Computed values

LiTl₂CoCl₆ (space group Fm3̄m, No. 225) by r2SCAN+rVV10 → cell volume per atom 22.1 Å3/atom
Th3RhIr2Sn3 (space group P-6m2) by DFT (r2SCAN) → cell volume per atom 23.4 Å3/atom
Ca₂H₃Br (space group P3̄m1, No. 164) by DFT (r2SCAN) → cell volume per atom 15.0 Å3/atom
La₃Au₄Ge₄ (space group Immm, No. 71) by DFT (r2SCAN) → cell volume per atom 22.7 Å3/atom
Al₃AsTe₃ (space group Cm, No. 8) by HSE06+D3 → cell volume per atom 27.3 Å3/atom
BiCl₃ (space group Cmcm, No. 63) by DFT (r2SCAN) → cell volume per atom 26.4 Å3/atom [expt.: BiCl3 (Pna21): volume = 27.58 Å³/atom (diffraction)]
CsCl-type RuGa by DFT (PBE) → cell volume per atom 13.9 Å3/atom [expt.: volume = 13.64 Å³/atom (diffraction)]
Li₂AuGe (space group F4̄3m, No. 216) by DFT (PBE) → cell volume per atom 15.2 Å3/atom [expt.: volume = 14.68 Å³/atom (diffraction)]